First-principles data

* D022 NbPd₃: TM volume 15.1 Å³/atom; vs experiment: volume = 15.01 Å³/atom (diffraction)